DFT results

tetragonal MnLi3 (space group P4/mmm) by GGA-PBE -> DOS within ~0.4 eV of E_F 0.763 states/eV per atom, maximum site-projected spin moment 3.863 μ_B
monoclinic CsReN2F2 (space group C2/c), uniaxial strain ε = +1% along [100] by GGA-PBEsol -> mean atomic volume 18.8 Å3/atom
NbW2MoSe8 (space group P-6m2) by rVV10 -> mean atomic volume 21.7 Å3/atom
ZrTa2 (space group I4/mmm), -1.5% uniaxial strain along [001] by PET-MAD-S 1.6 (machine-learned potential) -> mean atomic volume 19.8 Å3/atom
cubic Cs2NaAlF6 (space group Fm-3m) by LDA -> Hill-averaged shear modulus G_H 24.12 GPa, VRH-averaged elastic modulus E 63.12 GPa, C11 75.90 GPa, C12 44.41 GPa, C44 32.11 GPa
tetragonal Ag3CuCo2Sn2 (space group P-4m2) by PET-OMat-S (machine-learned potential) -> mean atomic volume 16.2 Å3/atom
CsOs2O6 (space group Fd-3m) by GGA-PBE -> mean atomic volume 15.1 Å3/atom
orthorhombic TaNbO5 (space group Pmn21), uniaxial strain ε = -1% along [010] by MACE-MPA-0 (machine-learned potential) -> mean atomic volume 14.4 Å3/atom
TiSn2Se6, 2D sheet, +1.5% uniaxial strain along the shortest lattice vector by GGA-PBE -> a 3.771 Å, lattice constant b 19.82 Å, nearest-neighbor distance averaged over all atoms 2.656 Å, height difference Δz between the highest and lowest atoms 3.196 Å, min. Sn–1NN distance 2.709 Å, distance from tin to the furthest atom in its first coordination sphere 2.769 Å
tetragonal ScP2S4I (space group P4/mmm), at a pressure of 6 GPa by GGA-PBEsol -> mean atomic volume 21.8 Å3/atom
trigonal TaVN2 (space group P-3m1) by GGA-PBE -> mean atomic volume 9.9 Å3/atom
tetragonal LaAgGe2O6 (space group P4/mmm), at a pressure of 8 GPa by GGA-PBE (remark: doubtful: the gap is so narrow that the bands may be crossed or inverted) -> calculated VBM–CBM gap 0.13 eV
rhombohedral Li8PbO6 (space group R-3), at a pressure of 2.5 GPa by r²SCAN -> a 5.475 Å, cell parameter along the c axis 15.49 Å, density 4.445 g/cm3, nearest-neighbor distance averaged over all atoms 1.913 Å [experiment: Li8PbO6 (R-3) at ambient pressure: a = 5.543, c = 15.63 Å (diffraction)]
monoclinic HfTiO4 (space group C2/m), under biaxial strain of -2.4% in the (001) plane by MACE-MPA-0 (machine-learned potential) -> mean atomic volume 12.7 Å3/atom
hexagonal TiC2 (space group P6/mmm), cell parameters taken from TiB2 by GGA-PBE -> nearest-neighbor distance averaged over all atoms 1.961 Å, average C-site bond length (3 nearest neighbors) 1.751 Å
orthorhombic TaW2MoS8 (space group Pmm2) by rev-vdW-DF2 (remark: doubtful: it includes the strain energy of another functional's geometry) -> formation energy from the elements -1.08 eV atom⁻¹
orthorhombic ZnSiO3 (space group Imm2), relaxed from the Cm phase by RPBE (remark: doubtful: it includes the strain energy of another functional's geometry) -> total energy with respect to the Imm2 structure -0.020 meV atom⁻¹
chalcopyrite CdGeAs2 (space group I-42d) by HSE -> calculated minimum direct band gap 0.257 eV [experiment: band gap 0.53 eV (chalcopyrite, 298 K)]
rhombohedral SnSb7 (space group R3m) by PBE+D3(BJ) -> DOS within ~0.2 eV of E_F 0.331 states/eV per atom
trigonal TaW3N4 (space group P-3m1) by GGA-PBE -> formation energy from the elements -0.40 eV atom⁻¹
tetragonal CuScO2 (space group P4/mmm) by LAK (remark: doubtful: it includes the strain energy of another functional's geometry) -> formation energy from the elements -2.05 eV atom⁻¹
rhombohedral In3Ga2P3As2 (space group R3m), at a pressure of 4 GPa by SevenNet-0 (machine-learned potential) -> minimum optical phonon frequency ω_min at the Γ point (imaginary modes negative) 32.55 1/cm
cubic TiCo (space group Pm-3m) by LDA (remark: not the ground state) -> DOS within ~0.2 eV of E_F 1.378 states/eV per atom, average v_F 3.157 10⁵ m/s, maximum site-projected spin moment 0.000 μ_B
tetragonal NbW (space group I41/amd) by AM05 -> DOS within ~0.4 eV of E_F 0.692 states/eV per atom